Crystal & Space group & Method & Remark & Result & measured \\
\hline
NaBiTe2 & R-3m & r2SCAN+rVV10 & - & κ_lat along the a axis at 300 K from the phonon Boltzmann equation in r2SCAN 1.62 W/m-K; BTE-calculated b-direction phonon thermal conductivity κ_ph at 300 K in r2SCAN 1.62 W/m-K; lattice thermal conductivity κ_L in the c direction at 300 K from the phonon BTE with the r2SCAN functional 0.95 W/m-K; mean free path above which phonons carry half of the heat at 300 K (Boltzmann transport, r²SCAN) 9.0 nm; κ_L (avg., isotopically pure, 300 K, r2SCAN-BTE) 1.40 W/m-K; 4ph scattering rate Γ_4ph normalised by the total rate for heat-carrying modes at 300 K (BTE with r2SCAN force constants) 14.0 % & NaBiTe2 (alloy, Fm-3m): thermal conductivity 0.64 W/(m K) (300 K) \\
Y2Sc2Tl2O & I4/mmm & DFT (r2SCAN) & without scattering by electrons; metallic, and in good metals electrons carry most of the heat; the lattice part leaves out scattering by electrons, so may be too high & κ_lat along the a axis at 300 K from the phonon Boltzmann equation in r2SCAN 8.48 W/m-K; BTE-calculated b-direction phonon thermal conductivity κ_ph at 300 K in r2SCAN 8.48 W/m-K; lattice thermal conductivity κ_L in the c direction at 300 K from the phonon BTE with the r2SCAN functional 2.64 W/m-K; κ_L (avg., isotopically pure, 300 K, r2SCAN-BTE) 6.55 W/m-K; phonon thermal conductivity κ_ph in the direction where it is highest, from the Boltzmann equation with r2SCAN at 300 K 8.48 W/m-K & - \\
CaCd2Sb2 & P-3m1 & DFT (r2SCAN) & - & κ_lat along the a axis at 300 K from the phonon Boltzmann equation in r2SCAN 2.13 W/m-K; BTE-calculated b-direction phonon thermal conductivity κ_ph at 300 K in r2SCAN 2.13 W/m-K; lattice thermal conductivity κ_L in the c direction at 300 K from the phonon BTE with the r2SCAN functional 1.56 W/m-K; mean free path above which phonons carry half of the heat at 300 K (Boltzmann transport, r²SCAN) 35.7 nm; κ_L (avg., isotopically pure, 300 K, r2SCAN-BTE) 1.94 W/m-K; 4ph scattering rate Γ_4ph normalised by the total rate for heat-carrying modes at 300 K (BTE with r2SCAN force constants) 14.3 % & thermal conductivity 1.06 W/(m K) (295 K, less the electrons' part, measured total less a negligible Wiedemann-Franz part) \\
Nd3NTe3 & Pnma & DFT (r2SCAN) & - & κ_lat along the a axis at 300 K from the phonon Boltzmann equation in r2SCAN 0.92 W/m-K; BTE-calculated b-direction phonon thermal conductivity κ_ph at 300 K in r2SCAN 2.18 W/m-K; lattice thermal conductivity κ_L in the c direction at 300 K from the phonon BTE with the r2SCAN functional 0.90 W/m-K; mean free path above which phonons carry half of the heat at 300 K (Boltzmann transport, r²SCAN) 17.4 nm; κ_L (avg., isotopically pure, 300 K, r2SCAN-BTE) 1.35 W/m-K; 4ph scattering rate Γ_4ph normalised by the total rate for heat-carrying modes at 300 K (BTE with r2SCAN force constants) 5.2 % & - \\
K2AgP & Cmcm & DFT (r2SCAN) & - & κ_lat along the a axis at 300 K from the phonon Boltzmann equation in r2SCAN 1.57 W/m-K; BTE-calculated b-direction phonon thermal conductivity κ_ph at 300 K in r2SCAN 1.46 W/m-K; lattice thermal conductivity κ_L in the c direction at 300 K from the phonon BTE with the r2SCAN functional 2.05 W/m-K; mean free path above which phonons carry half of the heat at 300 K (Boltzmann transport, r²SCAN) 10.5 nm; κ_L (avg., isotopically pure, 300 K, r2SCAN-BTE) 1.70 W/m-K; 4ph scattering rate Γ_4ph normalised by the total rate for heat-carrying modes at 300 K (BTE with r2SCAN force constants) 12.8 % & - \\
wurtzite GaP & P63mc & DFT (r2SCAN) & - & κ_lat along the a axis at 300 K from the phonon Boltzmann equation in r2SCAN 111.47 W/m-K; BTE-calculated b-direction phonon thermal conductivity κ_ph at 300 K in r2SCAN 111.47 W/m-K; lattice thermal conductivity κ_L in the c direction at 300 K from the phonon BTE with the r2SCAN functional 104.05 W/m-K; mean free path above which phonons carry half of the heat at 300 K (Boltzmann transport, r²SCAN) 1086.7 nm; κ_L (avg., isotopically pure, 300 K, r2SCAN-BTE) 120.08 W/m-K; 4ph scattering rate Γ_4ph normalised by the total rate for heat-carrying modes at 300 K (BTE with r2SCAN force constants) 18.7 % & GaP (cubic, F-43m): thermal conductivity 0.77 W/(cm K) (300 K); GaP (zincblende, F-43m): thermal conductivity 110 W/(m K) (298 K) \\
chalcopyrite CuBSe2 & I-42d & DFT (r2SCAN) & - & κ_lat along the a axis at 300 K from the phonon Boltzmann equation in r2SCAN 6.91 W/m-K; BTE-calculated b-direction phonon thermal conductivity κ_ph at 300 K in r2SCAN 6.91 W/m-K; lattice thermal conductivity κ_L in the c direction at 300 K from the phonon BTE with the r2SCAN functional 7.91 W/m-K; mean free path above which phonons carry half of the heat at 300 K (Boltzmann transport, r²SCAN) 100.7 nm; κ_L (avg., isotopically pure, 300 K, r2SCAN-BTE) 7.50 W/m-K; 4ph scattering rate Γ_4ph normalised by the total rate for heat-carrying modes at 300 K (BTE with r2SCAN force constants) 6.6 % & - \\
CaSc2S4 & Pnma & r2SCAN+rVV10 & - & κ_lat along the a axis at 300 K from the phonon Boltzmann equation in r2SCAN 2.25 W/m-K; BTE-calculated b-direction phonon thermal conductivity κ_ph at 300 K in r2SCAN 6.16 W/m-K; lattice thermal conductivity κ_L in the c direction at 300 K from the phonon BTE with the r2SCAN functional 3.12 W/m-K; mean free path above which phonons carry half of the heat at 300 K (Boltzmann transport, r²SCAN) 16.7 nm; κ_L (avg., isotopically pure, 300 K, r2SCAN-BTE) 3.89 W/m-K; 4ph scattering rate Γ_4ph normalised by the total rate for heat-carrying modes at 300 K (BTE with r2SCAN force constants) 13.2 % & - \\
Al2SiTe & I-42d & DFT (r2SCAN) & - & κ_lat along the a axis at 300 K from the phonon Boltzmann equation in r2SCAN 16.35 W/m-K; BTE-calculated b-direction phonon thermal conductivity κ_ph at 300 K in r2SCAN 16.35 W/m-K; lattice thermal conductivity κ_L in the c direction at 300 K from the phonon BTE with the r2SCAN functional 14.78 W/m-K; mean free path above which phonons carry half of the heat at 300 K (Boltzmann transport, r²SCAN) 188.4 nm; κ_L (avg., isotopically pure, 300 K, r2SCAN-BTE) 16.64 W/m-K; 4ph scattering rate Γ_4ph normalised by the total rate for heat-carrying modes at 300 K (BTE with r2SCAN force constants) 7.6 % & - \\
RbScO2 & R-3m & DFT (r2SCAN) & - & κ_lat along the a axis at 300 K from the phonon Boltzmann equation in r2SCAN 9.80 W/m-K; BTE-calculated b-direction phonon thermal conductivity κ_ph at 300 K in r2SCAN 9.80 W/m-K; lattice thermal conductivity κ_L in the c direction at 300 K from the phonon BTE with the r2SCAN functional 6.13 W/m-K; mean free path above which phonons carry half of the heat at 300 K (Boltzmann transport, r²SCAN) 17.0 nm; κ_L (avg., isotopically pure, 300 K, r2SCAN-BTE) 8.63 W/m-K; 4ph scattering rate Γ_4ph normalised by the total rate for heat-carrying modes at 300 K (BTE with r2SCAN force constants) 9.9 % & - \\
BeGeP2 & I-42d & DFT (r2SCAN) & - & κ_lat along the a axis at 300 K from the phonon Boltzmann equation in r2SCAN 66.38 W/m-K; BTE-calculated b-direction phonon thermal conductivity κ_ph at 300 K in r2SCAN 66.38 W/m-K; lattice thermal conductivity κ_L in the c direction at 300 K from the phonon BTE with the r2SCAN functional 69.99 W/m-K; mean free path above which phonons carry half of the heat at 300 K (Boltzmann transport, r²SCAN) 520.1 nm; κ_L (avg., isotopically pure, 300 K, r2SCAN-BTE) 80.74 W/m-K; 4ph scattering rate Γ_4ph normalised by the total rate for heat-carrying modes at 300 K (BTE with r2SCAN force constants) 5.0 % & - \\
In2HfO5 & Pnma & DFT (r2SCAN) & - & κ_lat along the a axis at 300 K from the phonon Boltzmann equation in r2SCAN 2.80 W/m-K; BTE-calculated b-direction phonon thermal conductivity κ_ph at 300 K in r2SCAN 2.78 W/m-K; lattice thermal conductivity κ_L in the c direction at 300 K from the phonon BTE with the r2SCAN functional 2.17 W/m-K; mean free path above which phonons carry half of the heat at 300 K (Boltzmann transport, r²SCAN) 15.7 nm; κ_L (avg., isotopically pure, 300 K, r2SCAN-BTE) 2.59 W/m-K; 4ph scattering rate Γ_4ph normalised by the total rate for heat-carrying modes at 300 K (BTE with r2SCAN force constants) 11.0 % & - \\
AgCuZnSiTe4 & I-4 & r2SCAN+rVV10 & - & κ_lat along the a axis at 300 K from the phonon Boltzmann equation in r2SCAN 2.98 W/m-K; BTE-calculated b-direction phonon thermal conductivity κ_ph at 300 K in r2SCAN 2.98 W/m-K; lattice thermal conductivity κ_L in the c direction at 300 K from the phonon BTE with the r2SCAN functional 2.34 W/m-K; mean free path above which phonons carry half of the heat at 300 K (Boltzmann transport, r²SCAN) 69.2 nm; κ_L (avg., isotopically pure, 300 K, r2SCAN-BTE) 2.81 W/m-K; 4ph scattering rate Γ_4ph normalised by the total rate for heat-carrying modes at 300 K (BTE with r2SCAN force constants) 17.2 % & - \\
InSiS3 & P-31m & r2SCAN+rVV10 & - & κ_lat along the a axis at 300 K from the phonon Boltzmann equation in r2SCAN 6.85 W/m-K; BTE-calculated b-direction phonon thermal conductivity κ_ph at 300 K in r2SCAN 6.85 W/m-K; lattice thermal conductivity κ_L in the c direction at 300 K from the phonon BTE with the r2SCAN functional 2.12 W/m-K; mean free path above which phonons carry half of the heat at 300 K (Boltzmann transport, r²SCAN) 92.0 nm; κ_L (avg., isotopically pure, 300 K, r2SCAN-BTE) 5.30 W/m-K; 4ph scattering rate Γ_4ph normalised by the total rate for heat-carrying modes at 300 K (BTE with r2SCAN force constants) 6.3 % & - \\
layered hexagonal MgMoN2 & - & DFT (r2SCAN) & - & κ_lat along the a axis at 300 K from the phonon Boltzmann equation in r2SCAN 67.25 W/m-K; BTE-calculated b-direction phonon thermal conductivity κ_ph at 300 K in r2SCAN 67.25 W/m-K; lattice thermal conductivity κ_L in the c direction at 300 K from the phonon BTE with the r2SCAN functional 30.50 W/m-K; mean free path above which phonons carry half of the heat at 300 K (Boltzmann transport, r²SCAN) 84.1 nm; κ_L (avg., isotopically pure, 300 K, r2SCAN-BTE) 67.14 W/m-K; 4ph scattering rate Γ_4ph normalised by the total rate for heat-carrying modes at 300 K (BTE with r2SCAN force constants) 1.7 % & - \\
K2NiF4-type barium orthostannate & - & DFT (r2SCAN) & - & κ_lat along the a axis at 300 K from the phonon Boltzmann equation in r2SCAN 6.70 W/m-K; BTE-calculated b-direction phonon thermal conductivity κ_ph at 300 K in r2SCAN 6.70 W/m-K; lattice thermal conductivity κ_L in the c direction at 300 K from the phonon BTE with the r2SCAN functional 5.01 W/m-K; mean free path above which phonons carry half of the heat at 300 K (Boltzmann transport, r²SCAN) 45.2 nm; κ_L (avg., isotopically pure, 300 K, r2SCAN-BTE) 6.17 W/m-K; 4ph scattering rate Γ_4ph normalised by the total rate for heat-carrying modes at 300 K (BTE with r2SCAN force constants) 8.2 % & - \\